| Compound | Symmetry | Case | Functional | Result | measured |
|---|---|---|---|---|---|
| Sr3ZrSn2O9 | Pmm2 | - | DFT-PBEsol | direction-averaged hole mass m_h (harmonic mean) 1.681 m_0 | - |
| fcc Ag | - | at a pressure of 3 GPa | DFT-PBEsol | V/N 16.2 Å^3/atom | Ag (Fm-3m) at ambient pressure: volume = 16.87 Å³/atom (diffraction) |